Simulation summary

1. PtTi6N4 (space group No. 63): r2SCAN meta-GGA volume 11.4 Å3/atom
2. Sc4AuC2As (space group No. 187): r2SCAN meta-GGA volume 16.6 Å3/atom
3. Fe2Pt3Cu (space group No. 123): r2SCAN meta-GGA volume 13.8 Å3/atom
4. BaIn4Ge2 (space group No. 136): r2SCAN meta-GGA volume 27.1 Å3/atom
5. IrAg2Sn8 (space group P-1): r2SCAN meta-GGA volume 25.8 Å3/atom
6. ScZr2Ag (space group Cm): r2SCAN meta-GGA volume 21.7 Å3/atom
7. Tl2InCl5 (space group No. 15): r²SCAN+rVV10 volume 28.0 Å3/atom
8. K2Hg(BrO3)2(NO3)2 (space group Pnnm): r2SCAN meta-GGA volume 15.1 Å3/atom [measured: volume 15.30 Å³/atom (diffraction)]
9. WNi12Al3 (space group No. 123): r2SCAN meta-GGA volume 11.1 Å3/atom
10. Sn2Si2O7 (space group P-1): r2SCAN meta-GGA volume 12.6 Å3/atom
11. EuTa2O6 (space group No. 62): r2SCAN meta-GGA volume 13.0 Å3/atom [measured: volume 13.12 Å³/atom (diffraction)]
12. CaNpF6 (space group No. 225): r2SCAN meta-GGA volume 21.6 Å3/atom
13. Rb2Pu3S6 (space group No. 12): r²SCAN+rVV10 volume 30.2 Å3/atom
14. Sr3LaCu4O8 (space group No. 26): r²SCAN+U volume 13.9 Å3/atom
15. Mg(IO3)2·4H2O (space group No. 14): r²SCAN+rVV10 volume 10.4 Å3/atom
16. Ta7Te12 (space group No. 12): r²SCAN+rVV10 volume 26.1 Å3/atom
17. C14H11N3S (space group No. 5): r²SCAN+rVV10 volume 9.9 Å3/atom
18. U2TaS6 (space group No. 14): r2SCAN meta-GGA volume 21.8 Å3/atom
19. La6NiBi2 (space group P-62m): r²SCAN+rVV10 volume 31.7 Å3/atom
20. Zr2Ti4Au3N3 (space group No. 15): r2SCAN meta-GGA volume 14.2 Å3/atom
21. CaPd3In5 (space group Cmcm): r2SCAN meta-GGA volume 23.0 Å3/atom
22. B2 YbIr: r2SCAN meta-GGA volume 18.9 Å3/atom [measured: volume 18.73 Å³/atom (diffraction)]
23. Gd2ReC2 (space group No. 62): r2SCAN meta-GGA volume 17.1 Å3/atom
24. Fr2PbCl6 (space group No. 225): r²SCAN+rVV10 volume 32.1 Å3/atom
25. Ba3Rh7Si2 (space group R-3m): r2SCAN meta-GGA volume 19.0 Å3/atom
26. NaCuThSe3 (space group No. 63): r²SCAN+rVV10 volume 24.8 Å3/atom
27. La3ScIn12 (space group No. 123): r2SCAN meta-GGA volume 26.0 Å3/atom
28. SrTeSe2 (space group P1): r²SCAN+rVV10 volume 29.6 Å3/atom
29. Na4DySc3Te8 (space group No. 166): r²SCAN+rVV10 volume 29.1 Å3/atom
30. HfIrZn11 (space group No. 12): r2SCAN meta-GGA volume 14.6 Å3/atom
31. Zr2Fe2Al (space group No. 71): r2SCAN meta-GGA volume 16.8 Å3/atom
32. Ba3Pd2Ga2 (space group Immm): r2SCAN meta-GGA volume 30.0 Å3/atom